Computed values

1. Ga5 P1 Sb4 (I-4): PET-OMat-S+D3(BJ) (machine-learned potential) softest optical mode frequency at q = 0 (negative if unstable) 67.09 cm-1, directionally averaged lattice thermal conductivity κL at 300 K 13.49 W m⁻¹ K⁻¹, κL (⊥ c, 300 K) 13.77 W m⁻¹ K⁻¹, lattice thermal conductivity in the c direction at 300 K 12.94 W m⁻¹ K⁻¹, directionally averaged lattice thermal conductivity at 300 K without isotope scattering 13.66 W m⁻¹ K⁻¹
2. LiF (Fm-3m), -1.6% biaxial strain in the (110) plane: HSE06 hybrid DFT calculated band gap 11.63 eV [measured: unstrained LiF (Fm-3m): band gap = 14.2 eV]
3. manganese nitride (Mn6N) (P-31m): r2SCAN+rVV10 density of states within about 0.2 eV of the Fermi energy 1.002 states/eV per atom
4. rubidium potassium hydride (RbK2H3) (Immm): DFT (PBEsol) me* 0.51 m_e
5. CaSc2TiO6 (R3): MACE-MPA-0 (machine-learned potential) bulk modulus K 147 GPa
6. wurtzite zinc telluride (P6_3mc), +3% biaxial strain in the (11-20) plane, other dimensions held: DD-RSH-CAM calculated band gap 2.06 eV [measured: ZnTe (P63mc): band gap = 2.3 eV (nanostructure, micro-photoluminescence of single nanowires at room temperature)]
7. As4 Ga2 Si1 Zn1 (I-42m), +2% biaxial strain in the (100) plane: PET-OMAD-S (machine-learned potential) cell volume per atom 22.5 A^3/atom
8. As4 Si1 Sn1 Zn2 (I-42m): DFT-LDA softest optical mode frequency at q = 0 (negative if unstable) 64.84 cm-1
9. lanthanum cadmium copper silicide (La2CdCuSi2) (P-6m2): MACE-MPA-0 (machine-learned potential) elastic stiffness c44 42.71 GPa, Poisson's ratio (Voigt–Reuss–Hill average) 0.245, polycrystalline longitudinal sound velocity 4.449 km s⁻¹, transverse wave speed cT in a polycrystalline solid 2.586 km s⁻¹, θD from elastic constants 298.6 K
10. silver zinc lead telluride (Ag2ZnPbTe4) (I-42m): HSE06 hybrid DFT density of states within about 0.2 eV of the Fermi energy 0.091 states/eV per atom
11. lithium cadmium aluminum selenide (LiCd2AlSe4) (I-4): SevenNet-l3i5 (machine-learned potential) (remark: without LO-TO splitting) highest Γ-point phonon frequency 344 cm-1
12. silicon diselenide (Ibam), at 6 GPa: r2SCAN+D3(BJ) cell volume per atom 22.4 A^3/atom [measured: SiSe2 (Ibam) at ambient pressure: volume = 28.28 Å³/atom (diffraction)]